Calculated properties

Crystal	Space group	System	Theory	Remark	Result	lab value
Ti2TaMo3 intermetallic	P3m1, No. 156	-	r2SCAN	-	length of lattice vector a 4.575 Å; unit-cell edge length c 5.344 Å	-
Ti2CSi	P63/mmc	neutral C interstitial, 32-atom cell, from the pure elements	r2SCAN+D3(BJ)-ATM	-	defect formation enthalpy ΔHf 0.65 eV	-
hafnium zirconium gold nitride (HfZr2AuN)	P4/mmm, No. 123	-	MS2	doubtful: it includes the strain energy of another functional's geometry	formation energy referenced to the Pm-3m phases of Hf3AuN and Zr3AuN 0.444 meV/atom	-
lanthanum aluminum carbide (LaAl2C2)	P-3m1, No. 164	neutral v_La, 30-site supercell, all Δμ = 0 relative to the elemental phases	r2SCAN	-	defect formation enthalpy ΔHf 2.63 eV	-
VNi2Te3	P21/m	-	LDA	-	density of states N(E) averaged over approximately EF ± 0.4 eV 0.654 states/eV per atom	-
chalcopyrite cadmium germanium phosphide	-	-	PBEsol	-	calculated widest band gap in the vicinity of the Fermi level 0.815 eV; calculated HOMO-LUMO energy gap ΔEHL 0.815 eV	band gap 1.7 eV (single crystal, absorption edge and electroreflectance)
MoIr3	P63/mmc	Be substituting for Ir, 1 in 18	HSE06	-	density of states N(E) averaged over approximately EF ± 0.4 eV 0.472 states/eV per atom	-
MgZnO2	Pmc21	neutral Mg vacancy (site 1 of 2), 32-atom cell	r2SCAN+rVV10	-	net spin magnetic moment per cell 2 Bohr magnetons; largest atomic spin magnetic moment 0.469 Bohr magnetons	-
spinel magnesium orthogermanate	-	Cu_Ge, substituted fraction x = 1/8	PBEsol	-	net spin magnetic moment per cell 3 Bohr magnetons; largest atomic spin magnetic moment 1.017 Bohr magnetons	-
gadolinium vanadate (GdVO4)	I4_1/amd, No. 141	-	SOGGA11	-	calculated widest band gap in the vicinity of the Fermi level 3.227 eV; calculated HOMO-LUMO energy gap ΔEHL 3.227 eV	-
Mg4ScZn5	P4/mmm	neutral Sc vacancy, 40-atom cell	HSE06	-	density of states N(E) averaged over approximately EF ± 0.4 eV 0.291 states/eV per atom	-
VIrRhCo intermetallic	P2/m, No. 10	-	HSE06	-	volume 12.5 A^3/atom	-
sodium aluminum fluoride (Na3AlF6)	P2_1/c, No. 14	neutral v_F (site 1 of 3), 40-atom supercell	r2SCAN	-	mean outward relaxation of the nearest neighbours around the defect -0.003 Å; maximum host-atom displacement Δr_max 0.083 Å	-
ordered Mg0.25Zn0.75O	C2/m, No. 12	Ni_Zn (site 2 of 2), dopant: Ni, 8.33%	HSE06	-	calculated widest band gap in the vicinity of the Fermi level 2.561 eV; calculated HOMO-LUMO energy gap ΔEHL 2.561 eV; net spin magnetic moment per cell 2 Bohr magnetons; largest atomic spin magnetic moment 1.741 Bohr magnetons	Mg0.25Zn0.75O (alloy, P63mc): band gap 3.83 eV (film, optical absorption)
Ti2MoCo9	R3m	neutral Co vacancy (site 2 of 3), 36-atom cell	LDA	-	density of states N(E) averaged over approximately EF ± 0.4 eV 1.374 states/eV per atom; spin polarization around the Fermi energy -5.47 %; net spin magnetic moment per cell 2.588 Bohr magnetons; largest atomic spin magnetic moment 0.364 Bohr magnetons	-
TiPd12Sn3 intermetallic	P4/mmm, No. 123	neutral v_Pd (site 5 of 5), 32-atom supercell	PBEsol	-	density of states N(E) averaged over approximately EF ± 0.4 eV 0.339 states/eV per atom	-
Ba4GeTeIBr	P2/m, No. 10	-	SevenNet-l3i5 (machine-learned potential)	-	polycrystalline shear modulus in the Voigt-Reuss-Hill approximation 8.66 GPa; Hill Young's modulus EH 22.51 GPa; highest Gamma-point phonon wavenumber of the calculated cell 104.3 cm-1; formation energy referenced to the P2/m phases of Ba4GeTeI2 and Ba4GeTeBr2 -2.874 meV/atom; νH 0.300; polycrystalline longitudinal sound velocity 2.579 km s⁻¹	-
Fe5Co4 intermetallic	I4/mmm, No. 139	(100) face, film 8.4 angstroms in thickness	r2SCAN	-	γ_surf 2.89 J m⁻²	-
Pt2Ge	I4/mmm	-	PBEsol	-	density of states N(E) averaged over approximately EF ± 0.4 eV 0.281 states/eV per atom	-
Ni3Au2CuSn6 intermetallic	P-3m1, No. 164	neutral v_Ni (next to 2 Au and 6 Sn), 36-site supercell, all Δμ = 0 relative to the elemental phases	HSE06	doubtful: it includes the strain energy of another functional's geometry	defect formation enthalpy ΔHf 0.79 eV	-
Ga2PAs	P21/m	(010) surface, 17.6 Å film	PBEsol	-	calculated Eg (direct) 0.676 eV	GaP0.5As0.5 (alloy, F-43m): smallest direct gap 2.04 eV (polycrystal, 1e+17 carriers per cm³, 300 K, electroreflectance)
hafnium zirconium aluminum carbide (Hf2Zr2Al2C5)	Cm, No. 8	Si_Al (4-fold site), substituted fraction x = 1/6	SevenNet-l3i5 (machine-learned potential)	-	substitution energy 0.41 eV	-
hexagonal-diamond Ge	P63/mmc	N substituting for Ge, 1 in 48	HSE06	doubtful	substitution energy 2.80 eV	-
AlB2-type ScB2	P6/mmm	K substituting for Sc, 1 in 8	PBEsol	-	density of states N(E) averaged over approximately EF ± 0.4 eV 0.309 states/eV per atom	-
Ag2CuAl4 intermetallic	Imm2, No. 44	(110) face, film 11.3 angstroms in thickness	LDA	doubtful: it includes the strain energy of another functional's geometry	γ_surf 1.04 J m⁻²	-
cesium scandium mercury fluoride (CsScHgF6)	P312, No. 149	neutral Cs_i, 27-site supercell, all Δμ = 0 relative to the elemental phases	PBEsol	-	defect formation enthalpy ΔHf -2.00 eV	-
MgZn2SSe2	P3m1	-	HSE06	-	volume 23.0 A^3/atom	-
Nb4TaAlMo2 intermetallic	P4/mmm, No. 123	-	PET-OMat-S (machine-learned potential)	-	formation energy referenced to the Fm-3m phases of Nb2AlMo and Nb2TaMo -30.30 meV/atom	-
NaClF2	R-3m, No. 166	(10-10) face, film 8.6 angstroms in thickness	LDA	doubtful: it includes the strain energy of another functional's geometry	γ_surf 0.40 J m⁻²	-
rock-salt HfB	Fm-3m	-	MS2	-	calculated band gap 0.00 eV	band gap 0 eV (cubic, a metal, no gap)
Sr3Ba3As4P2	P-62m, No. 189	Y_Ba, substituted fraction x = 1/9	r2SCAN	-	length of lattice vector a 8.323 Å; unit-cell edge length c 6.383 Å; avg. dopant–NN distance (6 neighbors) 3.011 Å; change in cell volume per atom -2.447 %	-
calcium iron iridium phosphide (CaFeIrP2)	I-4m2, No. 119	S_P, substituted fraction x = 1/10	r2SCAN	doubtful: the cells may differ in a second way, such as a distortion that only some of them made, so their differences needn't come from the stated change	substitution energy 0.66 eV	-